Computed values

At the PET-OMat-S (machine-learned potential) level, NiAg3In8 in C2 shows an atomic volume of 22 Å³/atom. According to DFT (r2SCAN), trirutile Li2TiF6 has an atomic volume of 11 Å³/atom. In experiments on it, the volume is 10.64 Å³/atom (diffraction). At the DFT (PBE) level, InGa2AlO6 in Cm (-0.8% biaxial strain in the (001) plane) shows an atomic volume of 12 Å³/atom. According to rigid-ion Morse (force field), BaSrZr2O6 in P4/mmm (+2.4% biaxial strain in the (001) plane) has an atomic volume of 15 Å³/atom. At the DFT (LDA) level, SrScSn2Si2 in Amm2, No. 38 (-0.5% biaxial strain parallel to (001)) shows an atomic volume of 22 Å³/atom. At the DFT (PBEsol) level, Ti7C3N4 in I4mm (+2% biaxial strain in the (001) plane) shows an atomic volume of 10 Å³/atom. According to DFT (PBEsol), RbAu4In2 in I4/mcm, No. 140 (uniaxial [001] strain of -0.8%) has an atomic volume of 23 Å³/atom. Experimentally, unstrained RbAu4In2 (I4/mcm) has a volume of 23.06 Å³/atom (293 K, diffraction). According to MACE-MPA-0 (machine-learned potential), SbFeO3 in R3c has an atomic volume of 14 Å³/atom. According to DFT (PBEsol), CsTlSn2Cl6 in P4/mmm, No. 123 has an atomic volume of 33 Å³/atom. According to PET-OMAD-S (machine-learned potential), In2NP in R3m, No. 160 (-1% biaxial strain parallel to (0001)) has an atomic volume of 20 Å³/atom. According to DFT (LDA), alpha-Sr3P2O8 (+0.8% biaxial strain parallel to (0001)) has an atomic volume of 12 Å³/atom. Experiment gives unstrained Sr3P2O8 (R-3m) a volume of 12.76 Å³/atom (300 K, diffraction). At the DFT (PBEsol) level, beta-Ge3N4 in P63/m (+0.5% uniaxial strain along [1-100]) shows an atomic volume of 12 Å³/atom.